{"compound": "SnGe", "space_group": "P-3m1", "method": "DFT-PBE", "volume [Å^3/atom]": 30.4}
{"compound": "cuprite (red copper oxide)", "system": "+1.5% uniaxial deformation along [001]", "method": "PBE+D3", "volume [Å^3/atom]": 12.9, "lab value": "unstrained Cu2O (Pn-3m): volume 12.96 Å³/atom (diffraction)"}
{"compound": "rhombohedral yttrium oxide fluoride", "method": "SevenNet-0 (machine-learned potential)", "volume [Å^3/atom]": 13.5, "lab value": "volume 13.10 Å³/atom (diffraction)"}
{"compound": "Ti3HfN4", "space_group": "Cmmm", "method": "DFT-PBEsol", "volume [Å^3/atom]": 9.9}
{"compound": "B3 beryllium telluride", "system": "+1% uniaxial deformation along [111]", "method": "PW91", "volume [Å^3/atom]": 22.9}
{"compound": "Cu2LiGe", "space_group": "Fm-3m", "method": "DFT-PBEsol", "volume [Å^3/atom]": 12.3, "lab value": "volume 12.78 Å³/atom (diffraction)"}
{"compound": "fcc metallic silver", "method": "DFT-PBEsol", "volume [Å^3/atom]": 16.7, "lab value": "volume 17.05 Å³/atom (293 K, diffraction)"}
{"compound": "Ir3Ru", "space_group": "Pm-3m", "method": "DFT-PBEsol", "volume [Å^3/atom]": 13.9}
{"compound": "half-Heusler lithium zinc arsenide", "method": "DFT-PBEsol", "volume [Å^3/atom]": 17.0}
{"compound": "zinc-blende copper monoiodide", "method": "DFT-PBE", "volume [Å^3/atom]": 28.5, "lab value": "volume 29.08 Å³/atom (diffraction)"}
{"compound": "B1 rubidium chloride", "method": "revPBE+D3(BJ)", "volume [Å^3/atom]": 37.4, "lab value": "volume 35.60 Å³/atom (diffraction)"}
{"compound": "Cu2NbTi", "space_group": "Pmmm", "method": "vdW-DF2", "volume [Å^3/atom]": 15.7}